Q: What does r2SCAN+rVV10 give for Ba2CeZnSe5 (space group Cmc21)?
A: The electron mass (along a) is 9.2 m_e.

Task: estimate the r2SCAN+U result for rhombohedral Cd1 Mn2 O6 Sn1 (space group R3).
Answer: calculated least direct gap 1.03 eV and calculated band gap with spin-orbit coupling 0.84 eV

Q: What does r2SCAN+rVV10 give for rhombohedral Cl6 Cs4 Pb1 (space group R-3c)?
A: The shear modulus is 8.8 GPa, the Young's modulus is 22.4 GPa, the Poisson ratio is 0.27, the density is 3.89 g/cm³, the hydrostatic bulk modulus is 16.3 GPa and the universal anisotropy index is 0.25.
When Cl6 Cs4 Pb1 (R-3c) is measured, the bulk modulus is 13.2 GPa (trigonal phase I, single crystal, 300 K, high-pressure single-crystal X-ray diffraction).

Task: estimate the r2SCAN+rVV10 result for PdVSe4 (space group Cm).
Answer: volume 21.3 Å³/atom